Simulation summary

We ran BEEF-vdW on rhombohedral Bi2Se3 (R-3m) and found that its isotropic shear modulus is 10.3 GPa, its isotropic Young's modulus is 25.9 GPa, its isotropic Poisson's ratio is 0.254, its elastic constant C11 is 64.1 GPa, its elastic constant C12 is 17.6 GPa and its elastic constant C13 is 6.9 GPa. Experimentally, Bi2Se3 (R-3m) has a Young's modulus of 58.6 GPa (thin film on sapphire, approximate value).
We ran r2SCAN+D4 on Ti3SiC2 (P63/mmc, #194) and found that its isotropic shear modulus is 151 GPa, its isotropic Young's modulus is 361 GPa, its isotropic Poisson's ratio is 0.194, its elastic constant C11 is 389 GPa, its elastic constant C12 is 92.2 GPa and its elastic constant C13 is 107 GPa. Measurements on it find a shear modulus of 133 GPa (approximate), a Young's modulus of 340 GPa (298 K) and a Poisson's ratio of 0.2 (298 K).
We ran DFT (PBE) on Pb5Ge3O11 (P3, #143) and found that its isotropic shear modulus is 19.1 GPa, its isotropic Young's modulus is 47.5 GPa, its isotropic Poisson's ratio is 0.245, its elastic constant C11 is 60.0 GPa, its elastic constant C12 is 23.4 GPa and its elastic constant C13 is 12.1 GPa. Experimentally, it has a shear modulus of 23.82 GPa (trigonal, single crystal, 298 K, Hill average of single-crystal constants, adiabatic, ultrasonic pulse), a Poisson's ratio of 0.248 (trigonal, single crystal, 298 K, Hill average of single-crystal constants, adiabatic, resonance), a C11 of 67.8 GPa (298 K, ultrasonic pulse superposition), a C12 of 25.2 GPa (298 K, ultrasonic pulse superposition) and a C13 of 17.9 GPa (298 K, ultrasonic pulse superposition).
When bertrandite (Be4Si2O7(OH)2) is calculated with revPBE+D3, the isotropic shear modulus is 76.7 GPa, the isotropic Young's modulus is 169 GPa, the isotropic Poisson's ratio is 0.101, the elastic constant C11 is 201 GPa, the elastic constant C12 is 5.4 GPa and the elastic constant C13 is 19.6 GPa.